Computed values

Calculations on Be3PbS2Se2 (R3m, No. 160) with PBEsol yield a theoretical band-gap energy of 0.0 eV.

Calculations on BaBiCa (I4/mmm, No. 139) with PBE yield a theoretical band-gap energy of 0.0 eV.

Calculations on Mg3O4Zn (P4/mmm, No. 123) (under 10 GPa pressure) with GW (G₀W₀@PBE) yield a theoretical band-gap energy of 5.1 eV.

With HSE06, we obtain for AlB3N4 (Amm2) a theoretical band-gap energy of 3.9 eV.

Calculations on Li2TaNbO6 (R3) (+3.6% uniaxial strain along [0001]) with HSE06@PBE yield a theoretical band-gap energy of 5.4 eV.

Calculations on BiSb3SeTe5 (Cm, No. 8) (under biaxial strain of -4.5% in the (100) plane) with HSE06 yield a theoretical band-gap energy of 0.0 eV.

With PBE, we obtain for Cu2TiW (Pmm2, No. 25) a theoretical band-gap energy of 0.0 eV.

With LDA, we obtain for cubic lead zirconate a theoretical band-gap energy of 2.1 eV.

With PBE, we obtain for CuMgZn (Imma, No. 74) a theoretical band-gap energy of 0.0 eV.

Calculations on hexagonal close-packed rhenium (under biaxial strain of +3% in the (11-20) plane) with LDA yield a theoretical band-gap energy of 0.0 eV. Experiment gives unstrained Re (P63/mmc) a band gap of 0 eV (a metal, no gap).

Calculations on ClK4P (P-6m2, No. 187) with r2SCAN yield a theoretical band-gap energy of 0.7 eV.

Calculations on Ga2InLa2N7Sc2 (Imm2, No. 44) with PBEsol yield a theoretical band-gap energy of 0.5 eV.

With LDA, we obtain for Ag3Cu2In (P-6m2, No. 187) a theoretical band-gap energy of 0.0 eV.

With LDA, we obtain for PbZnS2 (P-6m2) a theoretical band-gap energy of 0.3 eV.

With HSE06@PBE, we obtain for 4H-ZnS (P63mc) (+2.4% biaxial strain in the (0001) plane) a theoretical band-gap energy of 2.9 eV. In the lab, unstrained ZnS (4H, P63mc) shows a band gap of 3.85 eV.

Calculations on GeO6Si2 (C2, No. 5) ((001) in-plane biaxial strain of +2.25%, no out-of-plane cell relaxation) with HSE06@PBE yield a theoretical band-gap energy of 6.4 eV.

With r2SCAN+rVV10, we obtain for Al3InO6 (R32, No. 155) (R3-type order, 38% pairs of dissimilar atoms) a theoretical band-gap energy of 4.2 eV.

With PBE0, we obtain for O6Sr2TiZr (P4mm, No. 99) a theoretical band-gap energy of 4.2 eV.

Calculations on cubic perovskite rubidium magnesium fluoride (Pm-3m, No. 221) with LAK yield a theoretical band-gap energy of 8.4 eV.

With rev-vdW-DF2, we obtain for Cr2OSeCl2 (Pmm2) (on the lattice of Cr2OSeBr2) a theoretical band-gap energy of 0.0 eV.

With PBEsol, we obtain for Cd4MgO8Zn3 (Pm, No. 6) (uniaxial strain ε = -1.2% along [001]) a theoretical band-gap energy of 0.2 eV.

With PBEsol, we obtain for Mg2O5Zn3 (Imm2, No. 44) (under biaxial strain of +1% in the (010) plane) a theoretical band-gap energy of 1.3 eV. In the lab, Zn0.6Mg0.4O (alloy, wurtzite, P63mc) shows an optical gap of 4.35 eV (film, 298 K, direct-gap plot, excitonic edge, barrier layer, optical transmittance).

With HSE06@PBE, we obtain for 3R-MoS2 (R3m) (+2.25% biaxial strain in the (0001) plane, other dimensions held) a theoretical band-gap energy of 1.1 eV.

With HSE06, we obtain for Cd2SSe (P-4m2, No. 115) a theoretical band-gap energy of 1.8 eV.